| compound | symmetry | system | theory | remark | volume [Å³/atom] | experiment |
|---|---|---|---|---|---|---|
| tetragonal CuCr5 | P4/mmm | - | PBEsol | - | 11.3 | - |
| Ni2Co3Cu3Al2 | Pm | - | EAM (force field) | - | 12.2 | - |
| rhombohedral Cr4V3 | R-3 | uniaxially strained by +1% along [0001] | r²SCAN | - | 12.0 | - |
| tetragonal AlCuCo | I4mm | uniaxially strained by +0.75% along [100] | PBEsol | - | 11.6 | - |
| orthorhombic Hf4CO | Pmmm | - | MACE-MPA-0 (machine-learned potential) | - | 15.8 | - |
| tetragonal Al7MgCaSr | P-4m2 | - | PBEsol | - | 21.9 | - |
| tetragonal Ag2V3 | I4/mmm | - | HISS | - | 14.9 | - |
| MnFeCo4Ga2 | P4/mmm | - | LDA | - | 10.8 | - |
| layered perovskite TiSr2O4 | - | uniaxially strained by +3% along [110] | rigid-ion Morse (force field) | - | 14.1 | unstrained TiSr2O4 (I4/mmm): volume 13.58 Å³/atom (diffraction) |
| trigonal CaRbSbCl6 | P312 | - | PET-MAD-S 1.6 (machine-learned potential) | - | 34.2 | - |
| orthorhombic CCl4 | Fdd2 | - | PBEsol+D3 | - | 25.1 | - |
| FeIr4In3 | P4/mmm | - | LDA | - | 15.4 | - |
| Zr5Mn3 | P4/mmm | - | PBEsol | - | 17.1 | - |
| monoclinic PdSrP6 | C2/m | - | PET-OMat-S (machine-learned potential) | - | 22.3 | - |
| hexagonal GaMn3 | P63/mmc | pressure: 4 GPa | PET-OMat-S (machine-learned potential) | not the ground state | 11.5 | - |
| orthorhombic ordered Ba0.5Ca0.5Al2Se2Te2 | C222 | uniaxially strained by +1.5% along [010] | r²SCAN | - | 31.4 | - |